{"formula": "trigonal manganese silicon telluride", "sg": "#163", "case": "at 6 GPa", "measured": "Mn3Si2Te6 (P-31c) at ambient pressure: a = 7.029, c = 14.255 Å", "xc": "PBEsol", "remark": "not the ground state", "lattice constant a [Å]": 6.909, "lattice constant c [Å]": 11.32, "density [g/cm³]": 7.000, "mean distance to the nearest neighbour [Å]": 2.510, "shortest distance from Mn to its first shell of neighbours [Å]": 2.647, "longest distance from Mn to its first shell of neighbours [Å]": 2.716}
{"formula": "triclinic AgSb₂Br₁₂", "sg": "#2", "case": "+1.2% biaxial strain in the (001) plane", "xc": "r2SCAN+D3(BJ)", "lattice constant a [Å]": 6.840, "lattice constant b [Å]": 7.124, "lattice constant c [Å]": 11.16, "density [g/cm³]": 4.673, "mean distance to the nearest neighbour [Å]": 2.566, "shortest distance from Br to its first shell of neighbours [Å]": 2.512}
{"formula": "hexagonal Nb₂SiC", "sg": "#194", "case": "+2% biaxial strain in the (0001) plane", "xc": "r2SCAN", "lattice constant a [Å]": 3.292, "lattice constant c [Å]": 12.09, "density [g/cm³]": 6.613, "mean distance to the nearest neighbour [Å]": 2.338, "shortest distance from Si to its first shell of neighbours [Å]": 2.651, "longest distance from Si to its first shell of neighbours [Å]": 2.651}
{"formula": "rhombohedral ordered Sn₀.₂₅Ge₀.₇₅", "sg": "#160", "xc": "r2SCAN", "lattice constant a [Å]": 4.179, "lattice constant c [Å]": 40.97, "density [g/cm³]": 5.410, "mean distance to the nearest neighbour [Å]": 2.521, "shortest distance from Sn to its first shell of neighbours [Å]": 2.595, "longest distance from Sn to its first shell of neighbours [Å]": 2.655}
{"formula": "monoclinic C₃H₉Br₂IS", "sg": "#15", "measured": "a = 15.057, b = 9.757, c = 14.982 Å (single crystal, 293 K, single-crystal X-ray diffraction, on the paper's own axes)", "xc": "PBEsol", "lattice constant a [Å]": 14.86, "lattice constant b [Å]": 9.826, "lattice constant c [Å]": 14.85, "density [g/cm³]": 2.462, "mean distance to the nearest neighbour [Å]": 1.444, "β of the conventional cell [°]": 115.0}
{"formula": "monoclinic Ni₂Zr₃HfGe₂Si₂", "sg": "#8", "case": "at 2.5 GPa", "xc": "r2SCAN", "lattice constant a [Å]": 9.788, "lattice constant b [Å]": 3.880, "lattice constant c [Å]": 9.541, "density [g/cm³]": 8.006, "mean distance to the nearest neighbour [Å]": 2.478, "shortest distance from Zr to its first shell of neighbours [Å]": 2.706}
{"formula": "tetragonal InFeMn₂N", "sg": "#123", "xc": "PBEsol", "lattice constant a [Å]": 3.804, "lattice constant c [Å]": 3.859, "density [g/cm³]": 8.761, "mean distance to the nearest neighbour [Å]": 2.065}
{"formula": "orthorhombic LiCo₂Zr₂", "sg": "#71", "case": "-3% uniaxial strain along [010]", "xc": "r2SCAN", "lattice constant a [Å]": 4.140, "lattice constant b [Å]": 5.107, "lattice constant c [Å]": 7.304, "density [g/cm³]": 6.607, "mean distance to the nearest neighbour [Å]": 2.410, "shortest distance from Zr to its first shell of neighbours [Å]": 2.548}